Computed values

Calculations on CdNi3O4 (space group #221) with revPBE yield a V/N of 10.8 Å³/atom.
Calculations on strontium titanate (space group #99) ((001) plane strained biaxially by +1.6%) with PBEsol yield a V/N of 12.0 Å³/atom. Experimentally, unstrained SrTiO3 (Pm-3m) has a volume of 11.85 Å³/atom (diffraction).
With PET-MAD-S 1.6 (machine-learned potential), we obtain for Ti3P2S3 (space group #189) ((0001) plane strained biaxially by -1.5%) a V/N of 16.6 Å³/atom.
Calculations on CoNiCu (space group #107) with MACE-MPA-0 (machine-learned potential) yield a V/N of 11.3 Å³/atom.
With PET-OMAD-S (machine-learned potential), we obtain for scheelite-type silver pertechnetate (under uniaxial strain of +1% in the [001] direction) a V/N of 13.1 Å³/atom. Experiment gives unstrained AgTcO4 (I41/a) a volume of 13.84 Å³/atom (100 K, diffraction).
Calculations on In2AlN3 (space group Immm) with PBEsol yield a V/N of 11.2 Å³/atom.
With PBE, we obtain for SiGe (space group #156) a V/N of 22.0 Å³/atom.
With PBEsol, we obtain for TiMoSi4 (space group #22) a V/N of 13.5 Å³/atom.
Calculations on SnMgS2 (space group #187) with rev-vdW-DF2 yield a V/N of 29.8 Å³/atom.
Calculations on zincblende copper(I) chloride (space group #216) with PBEsol yield a V/N of 18.6 Å³/atom. Experiment gives CuCl (F-43m) a volume of 19.90 Å³/atom (diffraction).
Calculations on B2 NiMn (space group #221) with SevenNet-l3i5 (machine-learned potential) yield a V/N of 12.4 Å³/atom. Experiment gives it a volume of 13.23 Å³/atom (diffraction).
With PBEsol, we obtain for SrBaMg4Sb4 (space group P2/m) a V/N of 30.6 Å³/atom.
Calculations on CoNiSi4 (space group R-3m) (-0.5% biaxial strain in the (10-10) plane) with PBEsol yield a V/N of 12.6 Å³/atom.
With PET-OMat-S (machine-learned potential), we obtain for Ba3AsPO8 (space group #160) (under uniaxial strain of +1.5% in the [0001] direction) a V/N of 16.1 Å³/atom.
Calculations on ZnCdTe2 (space group #115) with PBE yield a V/N of 33.0 Å³/atom.
Calculations on wurtzite CdSe (space group P63mc) with r²SCAN+D3(BJ) yield a V/N of 28.3 Å³/atom. Experiment gives CdSe (P63mc) a volume of 28.05 Å³/atom (diffraction).